Calculated properties

Calculations on SrCu3Si2 (space group No. 12) with r2SCAN meta-GGA yield a ΔE_f of -0.3 eV/atom.
Calculations on Rh4Sn3As (space group No. 6) with r2SCAN meta-GGA yield a principal EFG component V_zz at the As site of -6.68 ×10²¹ V/m², an EFG asymmetry parameter η at the As site of 0.87, a magnitude of C_Q(As) of 50.3 MHz and a highest As NQR frequency of 28.1 MHz.
With r2SCAN+U, we obtain for KFeGaF6 (space group No. 15) a Ga 4p orbital occupancy per atom of 0.5, an occupied Ga 4p band center relative to the valence band maximum of -6.45 eV, a F 2p orbital occupancy per atom of 5.6 and an occupied F 2p band center relative to the valence band maximum of -5.07 eV.
With r2SCAN meta-GGA, we obtain for Y3IrIn5 (space group No. 189) a ΔE_f of -0.7 eV/atom.
With r2SCAN meta-GGA, we obtain for Ca4TiN4 (space group No. 2) a compression modulus of 97 GPa.
Calculations on CoGa2TeO6 (space group No. 15) with r2SCAN+U yield an average spin moment m_s per Co site including the moments it induces of 3 μ_B.
Calculations on Sc4Ir2PdGa (space group No. 166) with r2SCAN meta-GGA yield a calculated energy gap including spin-orbit interaction of 0.00 eV.
Calculations on Tl3ZnBr5 (space group No. 140) with r2SCAN+rVV10 yield an average QTAIM charge of Tl of 0.70 e, an average QTAIM charge of Zn of 1.01 e and an average QTAIM charge of Br of -0.62 e.
With r2SCAN meta-GGA, we obtain for RbK3P2O7 (space group No. 20) an electron effective mass m_n* (density of states) of 0.57 m0, a N_c at 300 K of 1.1e+19 cm⁻³, an energy distance from the lowest conduction band to the next of 0.46 eV, a hole effective mass of 16 m0, a density-of-states mass m_d* for holes of 12 m0 and an effective valence band density of states (300 K) of 9.8e+20 cm⁻³.
Calculations on RuIrPd (space group No. 156) with r2SCAN meta-GGA yield a bare Drude plasma energy of 6.43 eV, a minimum unscreened plasma energy over polarizations of 4.41 eV, a negative of the ratio of the real to the imaginary part of the permittivity at 633 nm of 0.75, a solar absorptance of an opaque sample of 22 %, a luminous transmittance T_lum for a 10 nm thin film of 10 % and a hyperbolic bandwidth of 0.00 eV.
With r2SCAN meta-GGA, we obtain for LaY2Pd9 (space group No. 166) an optical absorption per unit volume of a small spherical particle in water between 400 and 700 nm of 15 μm²/μm³ and an optical absorption per unit volume of a small spherical particle in water between 700 and 1350 nm of 4.2 μm²/μm³.
Calculations on La2Pd4Ga3Sn (space group No. 115) with r2SCAN meta-GGA yield a Sn 5p orbital occupancy per atom of 2.6 and a barycentre of the filled part of the Sn 5p band referenced to the Fermi energy of -3.00 eV.
With r2SCAN meta-GGA, we obtain for Sc6Ni5Pt (space group No. 65) an optical absorption per unit volume of a small spherical particle in water between 400 and 700 nm of 22 μm²/μm³ and an optical absorption per unit volume of a small spherical particle in water between 700 and 1350 nm of 8.7 μm²/μm³.
Calculations on PdSbO4 (space group No. 65) with HSE06 hybrid DFT yield a largest sphere-integrated Pd moment magnitude of 0.65 μ_B.
With r2SCAN meta-GGA, we obtain for Ir3Ga2S2 (space group No. 166) a density of states at the Fermi level of 0.50 per eV per atom.
Calculations on Ca4CuIn3 (space group No. 123) with r2SCAN meta-GGA yield a plasma energy of 5.35 eV, an rms electron group velocity at E_F of 7.56 ×10⁵ m/s, a ρλ of 14.5 ×10⁻¹⁶ Ω m², a smallest principal plasma frequency of 4.69 eV, a maximum Drude plasma frequency of 5.65 eV and a product of bulk resistivity and mean free path (ρ_0λ) along the optimal axis of 12.8 ×10⁻¹⁶ Ω m².
With r2SCAN+rVV10 shifted to the HSE06 gap, we obtain for GdAtCl2 (space group No. 12) a refractive index n for 589 nm light polarised at 38° to the c axis of 1.84, a RI at 589 nm (vibration direction 48° from a) of 1.97 and an index of refraction for b-polarized light (589 nm) of 1.97.
With r2SCAN+rVV10, we obtain for RbSb2F7 (space group No. 14) an average volume per atom of 17 Å³/atom. When it is measured, the volume is 18.00 Å³/atom (diffraction).
With r2SCAN meta-GGA, we obtain for Mn2Pd8Si (space group No. 71) a largest on-site spin moment (sphere-integrated) of 4.17 μ_B.
Calculations on FeTaO4 (space group C2/m) with r2SCAN+U yield a modulus of the Fe atomic spin moment with SO coupling of 3.91 μ_B.
With r2SCAN+U, we obtain for BaFe(SO4)2 (space group No. 2) an elastic constant C44 of 34.7 GPa, an elastic constant C55 of 33.3 GPa, an elastic constant C66 of 32.1 GPa, an elastic constant C14 of -3.2 GPa, an elastic constant C15 of -6.4 GPa and an elastic constant C16 of 2.3 GPa.
With r2SCAN meta-GGA, we obtain for Ca3Pa2PuN6 (space group C2/m) a calculated energy gap including spin-orbit interaction of 0.00 eV.
With r2SCAN meta-GGA, we obtain for Li2Ag4P6O18·2H2O (space group P-1) an elastic constant C24 of 4.8 GPa, an elastic constant C25 of -7.5 GPa, an elastic constant C26 of 4.3 GPa, an elastic constant C34 of 7.0 GPa, an elastic constant C35 of -9.4 GPa and an elastic constant C36 of -0.1 GPa.
With r2SCAN meta-GGA, we obtain for ScRhIrIn (space group F-43m) an optical absorption per unit volume of a small spherical particle in water between 400 and 700 nm of 17 μm²/μm³ and an optical absorption per unit volume of a small spherical particle in water between 700 and 1350 nm of 4.7 μm²/μm³.